First-principles data

formula & space group & system & functional & result & measured \\
\hline
Ba$_6$AsP$_2$ & C2/m, monoclinic & - & r2SCAN+rVV10 & V/N 49.2 Å3/atom & - \\
SrCaAgGe & F-43m & - & DFT (r2SCAN) & absorptive part ε$_2$ of the interband dielectric function averaged from 800 to 2500 nm 16 & - \\
KPdSb2 & R3m & 121Sb Mössbauer spectrum & r2SCAN+rVV10 & site-averaged isomer shift δ$_{IS}$ (rel. to InSb) -0.55 mm/s & - \\
TmNa$_2$SbSe$_4$ & P2/m, monoclinic & - & r2SCAN+rVV10 shifted to the HSE06 gap & principal refractive index at 589 nm (axis nearly normal to the ab plane) 2.97; refractive index along the b axis at 589 nm 3.47; principal refractive index at 589 nm (7° from a) 3.53 & - \\
PdZr$_4$N$_2$ & Cmcm, orthorhombic & - & DFT (r2SCAN) & ρ × λ (worst axis) 30.1 ×10⁻¹⁶ Ω m² & - \\
C5H3Cl2NS5 & P-1 & - & r2SCAN+rVV10 & mean Bader basin volume V$_{Bader}$ of C 8.9 Å³; mean Bader basin volume V$_{Bader}$ of H 6.4 Å³; mean Bader basin volume V$_{Bader}$ of N 10.7 Å³; mean Bader basin volume V$_{Bader}$ of S 25.6 Å³; mean Bader basin volume V$_{Bader}$ of Cl 28.6 Å³ & - \\
Zr$_4$GeAs & P4/mcc, tetragonal & - & DFT (r2SCAN) & elastic stiffness C11 247 GPa; elastic stiffness C12 69.6 GPa; elastic stiffness C13 75.7 GPa; elastic stiffness C33 231 GPa; elastic stiffness C44 107 GPa; elastic stiffness C66 81.9 GPa & - \\
chalcopyrite MgSiP2 & I-42d & - & hybrid DFT (HSE06) & calculated direct gap E$_g$^dir 2.00 eV; calculated band gap including spin-orbit coupling 2.00 eV & band gap = 2.34 eV (chalcopyrite, UV-vis-NIR transmittance) \\
MnH₂P₄O₁₂ & P2₁/c & - & r2SCAN+U & shortest H–O distance 1.02 Å; shortest P–O distance 1.47 Å; shortest Mn–O distance 2.13 Å & - \\
Ni$_2$La$_2$Ge & C2/c, monoclinic & - & DFT (r2SCAN) & E$_{form}$ -0.54 eV atom⁻¹ & - \\
HoRu₂Si₂ & I4/mmm & - & DFT (r2SCAN) & DOS at the Fermi level 0.42 per eV per atom & - \\
PtTl$_2$BrCl$_3$ & Amm2, orthorhombic & - & r2SCAN+rVV10 & V/N 30.3 Å3/atom & - \\
Zr2Cu2SnSiAs2 & P-4m2 & - & DFT (r2SCAN) & interband contribution to ε$_2$ at 0.5 eV 48; interband contribution to ε$_2$ at 0.75 eV 38; interband contribution to ε$_2$ at 1 eV 25; interband contribution to ε$_2$ at 1.25 eV 21; interband contribution to ε$_2$ at 1.5 eV 22; interband contribution to ε$_2$ at 2 eV 21 & - \\
UMo$_{13}$P$_{9}$ & P$\bar{6}$m2 & - & DFT (r2SCAN) & volume-normalised absorption cross-section of a small spherical particle in water over 400–700 nm 12 μm²/μm³; volume-normalised absorption cross-section of a small spherical particle in water over 700–1350 nm 4.0 μm²/μm³ & - \\
C$_4$H$_4$N$_2$NiO$_{10}$V$_4$ & Cmcm, orthorhombic & - & r2SCAN+rVV10 & hole effective mass along the b axis 2.7 m₀; c-axis hole effective mass 4.0 m₀; a-axis hole effective mass 24 m₀ & - \\
Fe3OF5 & Cmmm & - & r2SCAN+U & mean Bader basin volume V$_{Bader}$ of Fe 9.0 Å³; mean Bader basin volume V$_{Bader}$ of O 13.9 Å³; mean Bader basin volume V$_{Bader}$ of F 13.1 Å³ & - \\
C$_3$H$_9$B$_3$Cl$_9$N$_3$Si$_3$ & R3c, rhombohedral & - & r2SCAN+rVV10 & shortest N–H distance 1.01 Å; shortest C–H distance 1.09 Å; shortest B–N distance 1.43 Å; shortest Si–C distance 1.83 Å; shortest Si–Cl distance 2.04 Å & - \\
CeNBr & P4/nmm, tetragonal & - & r2SCAN+rVV10 & electric field gradient V$_{zz}$ at Ce 14.7 ×10²¹ V/m²; asymmetry parameter η of the Ce EFG tensor 0.00; electric field gradient V$_{zz}$ at N 0.41 ×10²¹ V/m²; asymmetry parameter η of the N EFG tensor 0.00; absolute value of eQV_zz/h at the nitrogen nucleus 0.203 MHz; highest nuclear quadrupole resonance frequency of nitrogen 0.152 MHz & - \\
Co$_3$MnSc$_2$ & P6$_3$/mmc, hexagonal & - & DFT (r2SCAN) & interband contribution to ε$_2$ at 3 eV 14; interband contribution to ε$_2$ at 5 eV 8.0 & - \\
Ir$_2$TiZrAs$_2$ & Pm, monoclinic & - & DFT (r2SCAN) & shortest Ti–Ir distance 2.52 Å; shortest Ir–As distance 2.53 Å; shortest Zr–Ir distance 2.62 Å & - \\
OsNiHgO$_6$ & P312, trigonal & - & r2SCAN+U & V/N 12.1 Å3/atom & - \\
MnK$_2$GeBr$_6$ & R$\bar{3}$, rhombohedral & - & r2SCAN+U+rVV10 & magnetic moment 0.00 μB per atom & - \\
RhNi$_2$La$_4$ & Fdd2, orthorhombic & - & DFT (r2SCAN) & mean net atomic charge of La from Bader analysis 1.13 e; mean net atomic charge of Ni from Bader analysis -1.40 e; mean net atomic charge of Rh from Bader analysis -1.70 e & - \\
ScTi2InC & P4/mmm & - & DFT (r2SCAN) & ρ × λ (worst axis) 32.9 ×10⁻¹⁶ Ω m² & - \\
TiZr$_5$N$_6$ & C2/m, monoclinic & - & DFT (r2SCAN) & interband contribution to ε$_2$ at 3 eV 1.3; interband contribution to ε$_2$ at 5 eV 4.8 & - \\
C$_7$H$_5$LaO$_7$S & P$\bar{1}$, triclinic & - & r2SCAN+rVV10 shifted to the HSE06 gap & index of refraction at 24° to the b-axis for a wavelength of 589 nm 1.62; principal refractive index at 589 nm (28° from a) 1.90; principal refractive index at 589 nm (axis nearly normal to the ab plane) 1.99 & - \\
GaPdCoSc & F$\bar{4}$3m, cubic & - & DFT (r2SCAN) & elastic stiffness C11 189 GPa; elastic stiffness C12 106 GPa; elastic stiffness C44 78.2 GPa & - \\
In$_4$RuMg & I4/mcm, tetragonal & - & DFT (r2SCAN) & volume-normalised absorption cross-section of a small spherical particle in water over 400–700 nm 12 μm²/μm³; volume-normalised absorption cross-section of a small spherical particle in water over 700–1350 nm 5.5 μm²/μm³ & - \\
Al$_2$RhMn & P4/mmm, tetragonal & - & DFT (r2SCAN) & DOS at the Fermi level 0.32 per eV per atom & - \\
Ru$_4$Nb$_3$Mg & I4/mmm, tetragonal & - & DFT (r2SCAN) & 450 nm reflectance 59 %; 550 nm reflectance 60 %; 633 nm reflectance 58 %; 650 nm reflectance 57 % & - \\
HgRaF$_5$ & Immm, orthorhombic & - & DFT (r2SCAN) & magnetic moment 0.00 μB per atom & - \\
PbMo2O5(SeO3)2 & P-1 & - & hybrid DFT (HSE06) & calculated direct gap E$_g$^dir 3.45 eV; calculated band gap including spin-orbit coupling 3.25 eV; calculated min. direct gap (incl. SOC) 3.43 eV & - \\